Calculated properties

r²SCAN+rVV10 shifted to the HSE06 gap gives SbTeAt in C2/m a computed onset above band gap of 0.28 eV, an onset of direct absorption at 10 per μm of 1.64 eV, a direct absorption at 589 nm of 28 per μm and an efficiency of an ideal solar cell 0.5 μm thick by direct absorption of 24.8 %.

r2SCAN predicts that Zr3Co2In3 in P-62m has a net magnetic moment of 0.0 μB per atom.

r²SCAN+rVV10 gives C12H12ClNO5 in P21 an electron density of states mass of 3.9 m_e, an effective density of conduction states at 300 K of 1.9e+20 per cm³, a distance to the next conduction band of 0.11 eV, a hole mass of 44 m_e, a hole density of states mass of 19 m_e and an effective density of valence states at 300 K of 2.1e+21 per cm³.

HSE06 gives Co2Fe3Ti(PO4)6 in R3 a sizes of the largest moments within atomic spheres (Fe) of 4.03 μB and a sizes of the largest moments within atomic spheres (Co) of 3.16 μB.

r2SCAN predicts that BaPd2As2 in I4/mmm has a states at the Fermi level of 0.40 per eV per atom.

HSE06 predicts that Ca3In2Cl8 in C2/m has a computed least direct gap of 4.75 eV and a computed band gap with spin-orbit coupling of 4.69 eV.

r²SCAN+rVV10 shifted to the HSE06 gap gives Tl3AlCl6 in Cmc21 a refractive index at 589 nm (along a) of 1.89, a refractive index at 589 nm (along b) of 1.87 and a refractive index at 589 nm (along c) of 1.90.

r²SCAN with spin–orbit coupling gives Rb2PtSeS in Imm2 a r2SCAN gap with the coupling of 1.34 eV.

r2SCAN gives PdAu3Ga2 in C2/m an interband ε2 (0.5 eV) of 100, an interband ε2 (0.75 eV) of 62, an interband ε2 (1 eV) of 47, an interband ε2 (1.25 eV) of 36, an interband ε2 (1.5 eV) of 28 and an interband ε2 (2 eV) of 16.

r2SCAN gives Sr2Pd5Ag5 in Pmmm a mean Bader basin volume (Sr) of 19.0 Å³, a mean Bader basin volume (Pd) of 21.0 Å³ and a mean Bader basin volume (Ag) of 19.2 Å³.

HSE06 gives CsUO3Cl in P21/m a computed band gap of 3.8 eV.

r2SCAN predicts that CaRhGe3 in Cmmm has a mean Bader basin volume (Ca) of 13.9 Å³, a mean Bader basin volume (Rh) of 21.6 Å³ and a mean Bader basin volume (Ge) of 21.4 Å³.

r2SCAN predicts that Ti3SnB in P63/mmc has a bulk modulus of 128 GPa.

Measurements on LiNbO3 (R3c) find an optical gap of 3.83 eV (optical absorption). HSE06 gives ilmenite lithium niobate a computed band gap of 5.5 eV.

r²SCAN+U gives Li4CoCr3O8 in P2/m an electron mass (along b) of 2.0 m_e, an electron mass (at 16° from the normal to the bc plane) of 7.0 m_e and an electron mass (at 16° from c) of 11 m_e.

r2SCAN gives SrMgGe in P4/nmm a permittivity at 633 nm (ε1) of 22 and a permittivity at 633 nm (ε2) of 14.

r2SCAN predicts that SrAg2In in P63/mmc has a reflectance (450 nm) of 53 %, a reflectance (550 nm) of 48 %, a reflectance (633 nm) of 54 % and a reflectance (650 nm) of 60 %.

r²SCAN+rVV10 shifted to the HSE06 gap predicts that C5H3AgBrNO3S in C2/c has a refractive index at long wavelengths of 1.85, an electronic permittivity of 3.42, a refractive index at 589 nm of 1.89, a birefringence at long wavelengths of 0.059, a birefringence at 589 nm of 0.068 and a Abbe number of 28.

r2SCAN predicts that BaCa2Bi2O7 in I4/mmm has a states at the Fermi level of 0.15 per eV per atom.

r2SCAN predicts that YMgPtZn in F-43m has a plasma frequency of 6.02 eV, a rms Fermi velocity of 7.32 ×10⁵ m/s and a resistivity times mean free path of 10.2 ×10⁻¹⁶ Ω m².

r²SCAN+rVV10 predicts that Ba6InI5 in C2/m has a mean Bader basin volume (Ba) of 32.5 Å³, a mean Bader basin volume (In) of 63.0 Å³ and a mean Bader basin volume (I) of 52.9 Å³.

HSE06 gives C14H20O3S in C2 a computed least direct gap of 5.17 eV and a computed band gap with spin-orbit coupling of 5.08 eV.

r²SCAN+rVV10 shifted to the HSE06 gap gives MnSn2Se3 in Pnma a computed onset above band gap of 0.36 eV, an onset of direct absorption at 10 per μm of 1.88 eV, a direct absorption at 589 nm of 18 per μm and an efficiency of an ideal solar cell 0.5 μm thick by direct absorption of 21.5 %.

r2SCAN gives K2NaRhH6 in P-3m1 a quadrupole coupling size (Na) of 8.70 MHz, a highest NQR line (Na) of 4.35 MHz, a field gradient Vzz (Rh) of 2.84 ×10²¹ V/m², a field gradient's asymmetry (Rh) of 0.00, a field gradient Vzz (H) of 0.97 ×10²¹ V/m² and a field gradient's asymmetry (H) of 0.14.